As measured, unstrained VPt3 (I4/mmm) has a volume of 14.36 Å³/atom (diffraction). DFT-PBEsol gives D022 VPt3 (I4/mmm) (-1% uniaxial strain along [110]) an atomic volume of 14.4 Å^3/atom.
DFT (r2SCAN) gives Ga3P2As (Imm2, #44) (ε_[001] = -1.2%, uniaxial) an atomic volume of 21.2 Å^3/atom.
DFT-PBEsol predicts that Ni6Ge2P (P-62m, #189) (at a pressure of 6 GPa) has an atomic volume of 11.0 Å^3/atom.
rev-vdW-DF2 gives Cu3Pt (Pm-3m, #221) an atomic volume of 12.9 Å^3/atom.